compound & space group & system & observed & functional & remark & result \\
\hline
MnNb$_{4}$C$_{2}$S$_{4}$ & No. 10 & +1% uniaxial strain along [100] & - & GGA-PBEsol & - & cell volume per atom 13.9 Å3/atom \\
RuSrO$_{3}$ & No. 140 & at 5 GPa & RuSrO3 (perovskite, Pnma) at ambient pressure: ordered moment 1.4 μB (for Ru, neutron diffraction) & r²SCAN+rVV10 & - & density of states at the Fermi energy 0.247 states/eV per atom; spin polarisation in the vicinity of the Fermi level -98.18 %; largest local magnetic moment (spin contribution) 1.427 μB \\
FeMo & No. 67 & +2% uniaxial strain along [100] & - & GGA-PBEsol & - & total magnetic moment per atom 1.05 μ_B/atom \\
CuF2 & Pbca & -1% uniaxial strain along [100] & unstrained CuF2 (monoclinic distorted rutile, P21/c): ordered moment 0.75 μB (for Cu, neutron powder diffraction) & rVV10 & - & largest local magnetic moment (spin contribution) 0.642 μB; strain energy 0.278 meV per atom; axial stress under uniaxial loading (tensile positive) -0.666 GPa \\
rock-salt YN & - & - & - & r²SCAN & - & Voigt-Reuss-Hill Poisson ratio ν$_{VRH}$ 0.198; longitudinal acoustic velocity (polycrystalline average) 7.655 km s⁻¹; speed of sound (shear waves, polycrystal) 4.696 km s⁻¹; Debye temperature derived from elastic moduli 630.4 K \\
ZrAl$_{2}$SrO$_{6}$ & No. 164 & - & - & MACE-MPA-0 (machine-learned potential) & - & shear modulus (VRH average) 50.87 GPa; E$_{Hill}$ 137.0 GPa; c$_{11}$ 174.2 GPa; c$_{12}$ 119.2 GPa; c$_{13}$ 126.9 GPa; c$_{33}$ 286.3 GPa \\
Ga$_{2}$MgN$_{2}$F$_{2}$ & No. 216 & - & - & SevenNet-0 (machine-learned potential) & - & cell volume per atom 12.7 Å3/atom \\
WTaSi$_{2}$C$_{4}$ & No. 156 & -2.4% biaxial strain in the (0001) plane & - & PET-OMat-S (machine-learned potential) & - & cell volume per atom 11.7 Å3/atom \\
ZrPb$_{2}$GeN$_{4}$ & No. 8 & at 10 GPa & - & GGA-PBEsol & - & m$_{e}$* 0.48 m_e \\
Heusler Ru$_{2}$MnSi & No. 225 & - & - & GGA-PBEsol & not the ground state & D(E) averaged from about 0.2 eV below to about 0.2 eV above E$_{F}$ 0.575 states/eV per atom; average band velocity magnitude at E$_{F}$ 3.000 10⁵ m/s; spin polarisation in the vicinity of the Fermi level 94.48 %; largest local magnetic moment (spin contribution) 2.849 μB \\
rock-salt CdS & No. 225 & started as Pmmn & CdS (P63mc): band gap 2.4 eV (295 K) & HSE & - & calculated bandgap 1.23 eV \\
ordered SnS$_{0.125}$Te$_{0.875}$ & No. 47 & -3% biaxial strain in the (100) plane, other dimensions held & - & PET-OMAD-S (machine-learned potential) & - & strain energy 19.43 meV per atom; mean in-plane normal stress in the tension-positive convention -3.603 GPa \\
W4BO & I-4m2 & - & - & PET-MAD-S 1.6 (machine-learned potential) & - & c$_{44}$ 62.04 GPa \\
L11 CuNi & No. 166 & - & - & MACE-MPA-0 (machine-learned potential) & - & ΔE$_{f}$ 0.02 eV per atom \\
PbSn$_{6}$Si$_{3}$ & No. 8 & - & - & revPBE & - & calculated bandgap 0.00 eV \\
VAsCl & - & two-dimensional crystal & - & GGA-PBE & doubtful & electron work function 3.79 eV \\
AuCu3-type In$_{3}$Y & - & - & - & GGA-PBEsol & - & c$_{44}$ 32.35 GPa; Voigt-Reuss-Hill Poisson ratio ν$_{VRH}$ 0.290; longitudinal acoustic velocity (polycrystalline average) 3.703 km s⁻¹; speed of sound (shear waves, polycrystal) 2.012 km s⁻¹; Debye temperature derived from elastic moduli 232.4 K \\
ZnFe$_{3}$ & No. 221 & on the lattice of Fe3Ag & - & WC & doubtful & total magnetic moment per atom 1.88 μ_B/atom \\
ordered PbZr$_{0.5}$Ti$_{0.5}$O$_{3}$ & No. 99 & - & - & GGA-PBEsol & without LO-TO splitting & top zone-centre optical mode 764 cm^-1 \\
ordered Cd$_{0.5}$Zn$_{0.5}$F$_{2}$ & No. 65 & at 12 GPa & - & GGA-PBE & without LO-TO splitting & top zone-centre optical mode 554 cm^-1 \\
ordered SnSSe$_{0.75}$Te$_{0.25}$ & No. 156 & +2% uniaxial strain along [11-20] & - & PBE+D3(BJ) & - & D(E) averaged from about 0.4 eV below to about 0.4 eV above E$_{F}$ 0.160 states/eV per atom; strain energy 2.425 meV per atom; axial stress under uniaxial loading (tensile positive) 1.592 GPa \\
ordered In$_{0.5}$Ga$_{0.5}$As & No. 39 & - & - & HSE & doubtful: it includes the strain energy of another functional's geometry & total energy with respect to the Pmn21-ordered phase -3.838 meV per atom \\
TaLaBa$_{2}$O$_{6}$ & No. 148 & +3% biaxial strain in the (0001) plane & - & r²SCAN & without LO-TO splitting & top zone-centre optical mode 749 cm^-1 \\
Mn$_{2}$Zn$_{2}$N & No. 65 & - & - & AM05 & - & D(E) averaged from about 0.4 eV below to about 0.4 eV above E$_{F}$ 0.647 states/eV per atom; largest local magnetic moment (spin contribution) 3.727 μB \\